Simulation summary

SevenNet-0 (machine-learned potential) predicts that SiSn in No. 156 (remark: without LO-TO splitting) has a highest phonon wavenumber at q = 0 (without LO–TO splitting) of 403 cm-1.
HSE06@PBE gives spinel Rh2MgO4 in No. 227 (-3% uniaxial strain along [001]) (remark: doubtful: the step to a band edge, which was taken from another method's bands, may not hold here) a theoretical E_gap of 2.85 eV.
DFT-PBEsol gives GeSn2N4 in No. 11 (+5.4% shear strain between [100] and [010]) (remark: without LO-TO splitting) a highest phonon wavenumber at q = 0 (without LO–TO splitting) of 831 cm-1.
DFT-PBEsol predicts that Pt2NCl in No. 115 (+1.6% biaxial strain in the (001) plane, other dimensions held) has an average nearest-neighbor distance ⟨dNN⟩ of 2.136 Å, a shortest N–neighbor distance in the first coordination shell of 2.019 Å and a maximum first-shell bond length around nitrogen of 2.019 Å.
HSEsol predicts that NaH6TeO6F in R3 has a theoretical E_gap of 5.19 eV.
DFT-r2SCAN predicts that Nb2CN in No. 123 (remark: without LO-TO splitting) has a highest phonon wavenumber at q = 0 (without LO–TO splitting) of 533 cm-1.
DFT-PBEsol gives BaSrHf2O6 in P4/mmm (-1.2% uniaxial strain along [110]) an average electron effective mass of 0.46 m_0.
DFT-PBE predicts that Zn3P2 in Pn-3m (on the lattice of Zn3As2) (remark: doubtful) has an electronic DOS in a window of about ±0.2 eV centered on the Fermi energy of 0.146 states/eV per atom.
HSE06@PBE predicts that barium platinum telluride (BaPt2Te3) in No. 92 has a theoretical E_gap of 1.39 eV.
DFT-PBE gives scandium gallium aluminum nitride (ScGa2AlN4) in No. 6 (+1% uniaxial strain along [010]) a maximum first-shell bond length around aluminum of 1.958 Å and an average strain perpendicular to the loading direction of -0.267 %.
DFT-PBE predicts that GeTiO4 in F-43m (-4.5% biaxial strain in the (001) plane) has a theoretical density of 2.268 g/cc, an average nearest-neighbor distance ⟨dNN⟩ of 1.749 Å, a shortest Ti–neighbor distance in the first coordination shell of 1.797 Å, a maximum first-shell bond length around titanium of 1.797 Å and a lattice strain Δd/d0 of the (001) planes of 6.663 %.
Measurements on Li8SnO6 (R-3) find a = 5.461, c = 15.278 Å (neutron diffraction). DFT-PBEsol predicts that octalithium stannate in No. 148 has a theoretical density of 3.418 g/cc, an average nearest-neighbor distance ⟨dNN⟩ of 1.922 Å, a lattice parameter a of 5.457 Å, a c-axis lattice parameter of 15.28 Å and a ⟨d⟩ from the Sn site to its 6 NNs of 2.101 Å.
In experiments on unstrained LaCo5 (P6/mmm), the ordered moment is 1.76 μB (for Co, 293 K, time-of-flight neutron powder diffraction). DFT (LDA) gives CaCu5-type LaCo5 in P6/mmm (+1% biaxial strain in the (0001) plane) an electronic DOS in a window of about ±0.2 eV centered on the Fermi energy of 1.801 states/eV per atom, a spin polarization near the Fermi level of -76.58 % and a max. atomic spin moment ms of 1.485 μB.
PBE+D3(BJ) gives lithium indate in No. 166 (+1.5% uniaxial strain along [0001], other dimensions held) a lowest optical-branch frequency at the BZ center (negative for an imaginary mode) of 113.4 cm-1.
PET-OMAD-S (machine-learned potential) predicts that aluminum indium phosphide (AlInP2) in No. 156 has a ΔEf of -0.17 eV per atom.
DFT (LDA) gives Ti2PBr in No. 187 an electronic DOS in a window of about ±0.2 eV centered on the Fermi energy of 0.632 states/eV per atom and a ⟨vF⟩ of 2.209 10⁵ m/s.
RPBE predicts that MoCoZn2 intermetallic in No. 123 (+4.5% shear strain between [001] and [110]) has an electronic DOS in a window of about ±0.2 eV centered on the Fermi energy of 1.011 states/eV per atom, a ⟨vF⟩ of 2.639 10⁵ m/s, a spin polarization near the Fermi level of -50.99 % and a max. atomic spin moment ms of 1.540 μB.
revTPSS gives Zr9Nb intermetallic in No. 187 (at 10 GPa) an electronic DOS in a window of about ±0.2 eV centered on the Fermi energy of 1.171 states/eV per atom.
As measured, Au (Fm-3m) has a volume of 16.96 Å³/atom (diffraction). revTPSS gives gold in No. 225 a V/N of 17.0 Å³ per atom.
DFT-HSE06 gives a sheet of Hf4S5Se3 an EA of 4.87 eV.
DFT (LDA) gives hafnium tungsten nitride (HfWN2) in No. 187 an electronic DOS in a window of about ±0.2 eV centered on the Fermi energy of 0.329 states/eV per atom and a ⟨vF⟩ of 2.740 10⁵ m/s.
DFT-PBE gives iron gallium antimonide (Fe2GaSb) in No. 4 (-0.8% biaxial strain in the (001) plane) a V/N of 14.5 Å³ per atom.
DFT-PBEsol predicts that LiNiGaCl6 in P-31c (on the lattice of LiPdGaCl6) has a max. atomic spin moment ms of 1.443 μB.
DFT-PBE predicts that lead titanium niobium oxide (Pb2TiNbO6) in No. 123 has a V/N of 13.1 Å³ per atom.